First-principles data

| Formula | Symmetry | Case | Method | Calculated E_gap [eV] | experimental value |
|---|---|---|---|---|---|
| Ga3Te2Se | - | sheet | r2SCAN+rVV10 | 1.74 | - |
| In6AlP3Sb4 | R3m | at 1.5 GPa | HSE03 | 0.00 | - |
| Sr4RhTaO8 | No. 12 | shear strain of +6.75% between the [100] and [010] directions | r2SCANh | 1.70 | - |
| B1 PbTe | - | - | PBE0 | 1.63 | band gap = 0.31 eV (rock salt, 300 K) |
| KLiH2O2 | No. 6 | ε_biax = -3% in the (100) plane | HSE06@PBE | 4.79 | - |
| Ni6GaAl | No. 123 | at 4.5 GPa | WC | 0.00 | - |
| Sn3SSe5 | No. 156 | - | HSE06@PBE | 1.09 | Sn3SSe5 (alloy, P-3m1): optical gap = 1.41 eV (300 K, piezoreflectance) |
| La2ScAlO6 | No. 123 | at 2.5 GPa | PBEsol | 2.82 | - |
| Li2O | No. 225 | ε_biax = +1% in the (111) plane | PBE | 4.76 | unstrained Li2O (Fm-3m): optical gap = 6.6 eV (optical absorption) |
| Ti2N2O | No. 36 | ε_biax = -3% in the (100) plane | PBE0 | 4.09 | - |
| GeHfO3 | No. 38 | - | HSE06@PBE | 3.55 | - |
| WMoSe4 | - | ultrathin sheet, fixed WMoS4 cell | PBE | 1.34 | - |
| rutile TiO2 | - | ε_biax = -3% in the (001) plane | GW (G₀W₀@PBE) | 3.23 | unstrained TiO2 (rutile, P42/mnm): band gap = 3.0 eV (direct) |
| RbNaLi2O2 | No. 31 | +2.4% strain along the [001] axis, no transverse cell relaxation | PBE0@PBE | 3.77 | - |
| YSc3GaN5 | No. 107 | - | B3LYP | 1.62 | - |
| Zn2Cl3Br | No. 187 | - | GW (G₀W₀@PBE) | 2.83 | - |